A palladium substitutional on copper in Cu2BaAs2 [I4/mmm] (sublattice concentration 1/10) was studied in GGA-PBE (remark: doubtful: it includes the strain energy of another functional's geometry), where its substitution energy equals -0.61 eV.

Sc substituting for Nb in Nb2CP [P63/mmc] (1 in 16) was studied in rSCAN (remark: doubtful: it includes the strain energy of another functional's geometry), where its substitution energy equals -1.07 eV.

The (110) surface plane of NiPtRu2 [Pmmm] (4.3-Å-thick slab) was studied in optB88-vdW, where its electronic density of states near the Fermi level (within about 0.2 eV) equals 1.704 states/eV per atom.

The (0001) surface plane of yttrium sesquioxide (Y2O3) [R-3c] (10.0-Å-thick slab) was studied in WC, where its CBM depth below vacuum equals 0.42 eV. In experiments on Y2O3 (Ia-3), the electron affinity is 1.84 eV.

A neutral molybdenum vacancy (site 1 of 3) in Mo3TiS4Se4 [Pmm2] (24-atom cell, μi = μi(pure element)) was studied in rev-vdW-DF2, where its formation energy E_f equals 2.74 eV.

MoWN2 [P-6m2] was studied in rev-vdW-DF2, where its electronic density of states near the Fermi level (within about 0.2 eV) equals 0.535 states/eV per atom and its mean magnitude of the group velocity on the Fermi surface equals 6.180 10⁵ m/s.

Within PBE+D4, a (11-20) film of In2PSb (about 9 Å thick ({110} on the underlying cubic axes)) is found to have a CBM depth below vacuum of 4.00 eV.

Within PET-OMat-S (machine-learned potential), elemental manganese (Mn) [Fm-3m] is found to have an incompressibility of 75 GPa. As measured, Mn (I-43m) has a bulk modulus of 131 GPa (powder, X-ray diffraction in a diamond anvil cell to 42 GPa).